tetragonal NbHf2VO8 (I-4) by PBEsol => lowest zone-center optical phonon frequency (negative if imaginary) -53.87 cm⁻¹
tetragonal NiPdBaAs2 (I-4m2), biaxially strained by -1% in the (110) plane by PBEsol => volume per atom 20 A^3/atom
HfZr2SiO8 (C2/m), -2% uniaxial strain along [100] by PBEsol => distance from oxygen to the furthest atom in its first coordination sphere 2.114 Å, average lateral strain 0.670 %
tetragonal SnPbCs2Br6 (P4/mmm) by PBE => volume per atom 42 A^3/atom
tetragonal TiZrBa2O6 (P4/mmm), under uniaxial strain of +3% in the [001] direction, other dimensions fixed by r²SCAN+rVV10 (remark: doubtful) => effective mass of electrons 0.74 m_0
hexagonal lithium antimonide by GW (G0W0@PBEsol) => calculated electronic band gap 1.1 eV [experimental value: band gap = 1.0 eV (hexagonal, n-type)]
orthorhombic ZnMgO2 (Pmc21), +0.8% uniaxial deformation along [100] by HSE06@PBE => calculated electronic band gap 3.8 eV [experimental value: ZnMgO2 (alloy, P63mc): band gap = 4.5 eV (film)]
monoclinic Al4InScN6 (Cm), biaxially strained by -1.5% in the (001) plane by CHGNet 0.3.0+D3(BJ) (machine-learned potential) => volume per atom 12 A^3/atom
hexagonal Al3Zr3C5 (P63/mmc) by PET-MAD-S 1.6 (machine-learned potential) => volume per atom 12 A^3/atom
orthorhombic SbTaO4 (Cmmm) by PBEsol (remark: without LO-TO splitting) => highest optical phonon frequency at Γ 719 cm⁻¹
alpha-sodium disulfide by PBEsol => effective mass of electrons 0.37 m_0
orthorhombic Ge2Si (Imma) by rev-vdW-DF2 => volume per atom 23 A^3/atom